crystal  space group  case  theory  result  measured
CaLu4Au5  Cmcm  -  r2SCAN  shear modulus of elasticity 25 GPa; Young's modulus (Y) 69 GPa  -
KBe2H5  C2/c  -  HSE06  formation enthalpy -0.21 eV per atom  -
Tl2HfF6  P-3m1, #164  -  r²SCAN with spin-orbit coupling  VB-edge spin splitting Δ_v from r2SCAN 0.000 meV; valence-band-edge Rashba constant calculated with r²SCAN 0.00 eV Å; spin splitting at the bottom of the conduction band with the r2SCAN meta-GGA 0.000 meV; Rashba parameter at the conduction band minimum (r2SCAN) 0.00 eV Å; valley splitting at the valence band maximum (r2SCAN) 0.000 meV  -
Cu3ScS3  R-3, #148  -  r2SCAN  calculated density 4.85 g/cc; energy relative to the most stable decomposition products 10 meV per atom; cohesive energy of the solid 4.45 eV per atom  -
KCuO  Cmcm, #63  -  HSE06  theoretical direct gap E_g^dir 2.56 eV; calculated density 2.98 g/cc; energy relative to the most stable decomposition products 17 meV per atom  KCuO (KAgO type, I-4m2): density 3.32 g/cm³ (X-ray density)
K2Cr3Cl2F6  P21/c, #14  -  r²SCAN+U  formation enthalpy -2.57 eV per atom  -
Al(SO4)F  C2/c, #15  -  HSE06  volume per atom 11.0 Å³ per atom  -
GdAlI  P-3m1, #164  -  r²SCAN+rVV10  formation enthalpy -1.02 eV per atom  -
Cs2TlGdO4  P21  -  r2SCAN  volume per atom 23.0 Å³ per atom  -
A15 Zr3Au  -  -  r2SCAN  volume per atom 20.9 Å³ per atom  volume 20.64 Å³/atom (diffraction)
marcasite-type copper diselenide  -  -  r2SCAN  theoretical E_g 0.00 eV  CuSe2 (phase not stated): band gap 0 eV (a metal, no gap)
BiAl2AsO6  P-1, #2  -  r²SCAN+rVV10  theoretical E_g 3.51 eV  -
NaCrTc2O6  R3  -  r²SCAN+U  total magnetic moment per atom 0.00 Bohr magnetons per atom  -
HgB2O4  C2/c, #15  -  r2SCAN  formation enthalpy -1.92 eV per atom  -
Ac2CoReO6  P21/c, #14  -  r2SCAN  volume per atom 13.2 Å³ per atom  -
MnMoCl6  P1  -  r²SCAN+U+rVV10  volume per atom 24.5 Å³ per atom  -
FeO2  P-31m  double counting: following, kelvin: 600  PBEsol+DMFT at 600 K  smaller of the magnetic-ion shares of the valence and conduction band edge states in DMFT, taken as 0 when no gap exists or a wide band sets it 0.0 %  -
YMn3CoB  P6/mmm  -  r2SCAN  max. atomic moment 2.93 μ_B; saturation magnetization 1.37 T; absolute DOS spin polarization at E_F 57 %; E(lowest non-FM order) − E(FM) 65 meV per magnetic atom  -
Fr2Sr2BiAs  Pmma, #51  -  HSE06  theoretical E_g 1.12 eV  -
Sc4(SO3)(SO4)5  P1, #1  -  r2SCAN  volume per atom 14.4 Å³ per atom  -
Rb2NiCl6  Fm-3m, #225  -  r2SCAN  theoretical E_g 0.78 eV  -
Ba2PdP2  Immm, #71  -  r2SCAN  calculated density 5.71 g/cc; energy relative to the most stable decomposition products 49 meV per atom; cohesive energy of the solid 4.10 eV per atom; electronic density of states at the Fermi level N(E_F) 0.13 per eV per atom  -
Ba5CdPb3  P63/mcm  -  r2SCAN  formation enthalpy -0.60 eV per atom  -
LiTlMgTe2  P42/mmc, #131  -  HSE06  theoretical E_g 1.97 eV  -